{"compound": "Nb3TiO8", "space_group": "Cmmm, #65", "system": "-3% uniaxial strain along [010]", "method": "DFT (PBE)", "lattice parameter a [Å]": 6.794, "b lattice parameter [Å]": 6.701, "c [Å]": 6.058, "density ρ [g/cm^3]": 5.473, "mean nearest-neighbour distance [Å]": 1.997, "longest Ti bond length in the first coordination shell [Å]": 2.047}
{"compound": "PtPdSe4", "space_group": "P21/c, #14", "system": "-1% biaxial strain in the (001) plane", "method": "rev-vdW-DF2", "lattice parameter a [Å]": 5.864, "b lattice parameter [Å]": 7.713, "c [Å]": 5.813, "density ρ [g/cm^3]": 7.799, "mean nearest-neighbour distance [Å]": 2.442, "shortest Se–neighbor distance in the first coordination shell [Å]": 2.435}
{"compound": "D022 Mn3Ga", "space_group": "I4/mmm, #139", "observed": "a = 3.912, c = 7.097 Å (tetragonal D0_22, 300 K, X-ray diffraction), density 7184 kg/m³ (tetragonal, 300 K, from X-ray cell)", "method": "DFT (PBEsol)", "lattice parameter a [Å]": 3.727, "c [Å]": 6.955, "density ρ [g/cm^3]": 8.061, "mean nearest-neighbour distance [Å]": 2.549}
{"compound": "Sn5Ge", "space_group": "Cm, #8", "system": "+2.4% biaxial strain in the (010) plane", "method": "DFT (PBEsol)", "lattice parameter a [Å]": 24.04, "b lattice parameter [Å]": 4.647, "c [Å]": 7.733, "density ρ [g/cm^3]": 5.482, "mean nearest-neighbour distance [Å]": 2.750, "shortest Ge–neighbor distance in the first coordination shell [Å]": 2.680}